Simulation summary

[hybrid DFT (HSE06)] perovskite GdScO3, +3% uniaxial strain along [100]: total magnetic moment per atom = 1.40 Bohr magnetons per atom
[DFT (r2SCAN)] Ba2CrSbO6 in Fm-3m, #225, +1.5% biaxial strain in the (111) plane: average volume per atom = 13.4 Å³/atom
[DFT (LDA)] Cs-K-Zn-Bi compound Cs2K2ZnBi2 in R-3m, #166: average volume per atom = 44.2 Å³/atom
[DFT-PBEsol] strontium titanium fluoride (SrTiF6) in R-3m, #166: bulk modulus K = 63 GPa
[DFT (r2SCAN)] NaY2AgSe4 in P2/m: average volume per atom = 24.8 Å³/atom
[DFT (r2SCAN)] strontium calcium tantalum oxide (Sr3CaTa2O9) in P-3m1, #164: electron effective mass = 0.66 m_e
[DFT (r2SCAN)] Zr-Zn-Cu compound ZrZnCu4 in F-43m, #216: D(E) averaged from about 0.2 eV below to about 0.2 eV above E_F = 0.242 states/eV per atom
[DFT (r2SCAN)] Au-Pd-In compound AuPd4In in P3m1, #156: ΔE_f = -0.11 eV per atom
[DFT (r2SCAN)] TiSi5Mo2Ru4 in I4/mmm, #139: ΔE_f = -0.55 eV per atom
[DFT (r2SCAN)] FeAg2Cu in P4/mmm: lowest optical-branch frequency at the BZ center (negative for an imaginary mode) = 81.36 cm^-1
[DFT (r2SCAN)] cubic double perovskite Ba2MgWO6: average volume per atom = 13.4 Å³/atom; vs experiment: volume = 13.35 Å³/atom (diffraction)
[r2SCAN+rVV10] magnesium titanium nitride (MgTiN2) in Pnma, #62: computed lowest direct bandgap = 0.906 eV
[MACE-MPA-0 (machine-learned potential)] Na2LaScSeS3 in Pm, #6: lowest optical-branch frequency at the BZ center (negative for an imaginary mode) = 75.14 cm^-1
[DFT (r2SCAN)] Cd3Zn3SeOTe4 in Cm, #8: ΔE_f = -0.56 eV per atom
[hybrid DFT (HSE06)] Al4AsBi3 in Pmm2, #25: average volume per atom = 29.5 Å³/atom
[DFT-PBEsol] Ca2LaNbO6 in R3: lowest optical-branch frequency at the BZ center (negative for an imaginary mode) = 133.5 cm^-1, average high-frequency dielectric constant = 4.541, directionally averaged long-wavelength refractive index = 2.131, birefringence (n_e − n_o) = -0.049